First-principles data

Crystal	Symmetry	System	Functional	Average volume per atom [Å^3/atom]	observed
CdIn₂O₆Zn₂	R3m	under biaxial strain of +3% in the (112̄0) plane	r2SCAN+D3(BJ)-ATM	14	-
InPd₃	Pm3̄m	under biaxial strain of -1.5% in the (111) plane	DFT (PBEsol)	15	-
Sb₂SiZn	I4̄2d	-	hybrid DFT (HSE06)	28	-
Ga₃InPSb₃	R3m	-	DFT-LDA	27	-
Li2AuCu3	P4/mmm	-	MACE-MPA-0 (machine-learned potential)	14	-
A15 SiV₃	-	-	PET-OMat-S (machine-learned potential)	13	volume 13.24 Å³/atom (diffraction)
S₂Se₄Sn₂Ti	C2/m	-	rVV10	25	-
Al₂CuSc₃	P4/mmm	-	r2SCAN-L	18	-
zinc-blende SiGe	F-43m	-0.5% uniaxial strain along [110]	MACE-MPA-0 (machine-learned potential)	22	-
Cu₄Ga₂ScZr	P6̄m2	-	MACE-MPA-0 (machine-learned potential)	16	-
AsSc₂Te	C2/m	-	DFT (PBEsol)	22	-
BaCaCuAl	R3m	-	hybrid DFT (HSE06)	34	-
CsRb2Na3Sb2	R-3m	-	DFT (r2SCAN)	44	-
Hf₅Ta₂	I4/mmm	-	hybrid DFT (HSE06)	22	-
HfPtZn	P6̄2m	-	DFT (PBEsol)	17	-
Cu₄Se₄Ti	I4̄2m	-	DFT (r2SCAN)	20	-
AuAg2Zn	P4/mmm	-	PET-OMat-S (machine-learned potential)	17	-
YLuO3	Pnma	-	DFT (PBEsol)	13	-
CSi₇	Pmm2	ε_[010] = +2.4%, uniaxial	Tersoff (force field)	17	-
CaGe₃Rh	I4mm	-	DFT (PBEsol)	19	-
GaHfPt	P6₃/mmc	-	MACE-MPA-0 (machine-learned potential)	17	-
open-framework Si (Si24)	Cmcm	ε_[010] = -0.8%, uniaxial	DFT-LDA	21	unstrained Si (Fd-3m): volume 20.02 Å³/atom (298 K, diffraction)
B₄CrV	Pmmm	-	r2SCAN+rVV10	8	-
TaB	Cmcm	-	DFT (PBEsol)	11	volume 11.21 Å³/atom (diffraction)
CCuV₂	R3m	-	PET-OMAD-S (machine-learned potential)	11	-
Ca₂OTe	P4/mmm	-	DFT (r2SCAN)	25	-
Ga3AlPBiAs2	Pm	-	DFT (PBEsol)	24	-
Cu₅Ti	F4̄3m	-	DFT (PBEsol)	12	-
Sr2Ag8ZnHg	P-6m2	-	DFT (r2SCAN)	22	-
TaTi3Si4	Pmm2	-	DFT (PBEsol)	15	-
Ag₂AuIn	I4/mmm	-	MACE-MPA-0 (machine-learned potential)	19	-
Hg₂Se₃TeZn₂	C2	-	MACE-MPA-0 (machine-learned potential)	29	-